| Formula | Space group | System | experimental value | Theory | Average volume per atom [A^3/atom] |
|---|---|---|---|---|---|
| ordered Cd0.75Zn0.25S0.5Te0.25Se0.25 | Pm | 2 + 2 superlattice | - | DFT (PBE) | 28 |
| MgCdPbZnTe4 | Cm | 1 + 1 superlattice | - | DFT (PBE) | 36 |
| MoReS2Te2 | Cm | - | - | rev-vdW-DF2 | 21 |
| ordered Sn0.5Si0.5 | R-3m | - | - | PET-OMAD-S (machine-learned potential) | 27 |
| Sc2InGaAl2N6 | P4mm | 2 + 2 superlattice | - | DFT (PBEsol) | 10 |
| TiO2 (anatase) | - | - | volume = 11.36 Å³/atom (diffraction) | DFT (PBE) | 12 |
| CuInO2 | P3m1 | - | CuInO2 (R-3m): volume = 13.60 Å³/atom (diffraction) | DFT (PBE) | 14 |
| GaAlNAs | P3m1 | - | - | MACE-MPA-0 (machine-learned potential) | 17 |